Within MACE-MPA-0 (machine-learned potential), lead sesquioxide (space group P2_1/c, No. 14) is found to have a volume of 16.4 Å³ per atom. In experiments on Pb2O3 (P21/c), the volume is 15.28 Å³/atom (diffraction). Within PBEsol, Al2GaInN4 (space group R-3m, No. 166) (-3% uniaxial strain along [0001]) is found to have a volume of 9.4 Å³ per atom. Within PBEsol, Al3NP2 (space group P6_3mc, No. 186) (at 5 GPa) is found to have a volume of 16.1 Å³ per atom. Mo2Ti (space group Cmcm, No. 63) was studied in r2SCAN, where its volume equals 15.7 Å³ per atom. Hg4Mg2SeTe5 (space group Cm, No. 8) was studied in SevenNet-l3i5 (machine-learned potential), where its volume equals 35.2 Å³ per atom. Within PBEsol, CuRhSi2Ti (space group I-4m2, No. 119) is found to have a volume of 13.8 Å³ per atom. Within HSE06, Nb2W5 (space group R-3m, No. 166) (+1% biaxial strain in the (0001) plane) is found to have a volume of 16.4 Å³ per atom. Within PBEsol, F6MoNaTl2 (space group Fm-3m, No. 225) is found to have a volume of 15.8 Å³ per atom. Experimentally, it has a volume of 16.17 Å³/atom (diffraction).